Ca2La2Al3GaSi4 [Cm] by DFT (PBEsol) -> vL (polycrystal) 5.860 km s⁻¹, isotropic aggregate VS 3.580 km s⁻¹, θD from elastic constants 421.4 K
cubic NaLiSe (sodium lithium selenide) [F-43m] by PET-OMat-S (machine-learned potential) -> vL (polycrystal) 3.928 km s⁻¹, isotropic aggregate VS 1.954 km s⁻¹, θD from elastic constants 230.3 K
tetragonal Mn-Fe-Al compound Mn2FeAl [P4/mmm] by DFT (PBEsol) -> vL (polycrystal) 6.815 km s⁻¹, isotropic aggregate VS 3.792 km s⁻¹, θD from elastic constants 556.0 K
Ga3BN4 [P-43m] by DFT (PBEsol) -> vL (polycrystal) 8.337 km s⁻¹, isotropic aggregate VS 4.853 km s⁻¹, θD from elastic constants 750.0 K
orthorhombic Ta-Al compound Ta5Al [Cmmm] by DFT (PBEsol) -> vL (polycrystal) 4.305 km s⁻¹, isotropic aggregate VS 2.058 km s⁻¹, θD from elastic constants 266.4 K
cubic SrF2 [Fm-3m] by DFT (r2SCAN) -> vL (polycrystal) 5.353 km s⁻¹, isotropic aggregate VS 2.883 km s⁻¹, θD from elastic constants 378.5 K; vs measured: longitudinal speed of sound 5.435 km/s (fluorite), transverse speed of sound 2.844 km/s (fluorite, 300 K, Hill average of single-crystal constants, ultrasonic pulse), Debye temperature 378 K (cubic, single crystal)
beta-GaN by DFT (PBEsol) -> vL (polycrystal) 7.344 km s⁻¹, isotropic aggregate VS 4.170 km s⁻¹, θD from elastic constants 614.0 K; vs measured: GaN (P63mc): longitudinal speed of sound 7.8 km/s (from the single-crystal elastic constants), transverse speed of sound 4.44 km/s (from the single-crystal elastic constants); GaN (wurtzite, P63mc): Debye temperature 636 K (0 K, from elastic constants, derived from measured elastic constants)
monoclinic Cd3Mg2Se3S2 [Cm] by DFT (PBEsol) -> vL (polycrystal) 4.114 km s⁻¹, isotropic aggregate VS 1.909 km s⁻¹, θD from elastic constants 216.6 K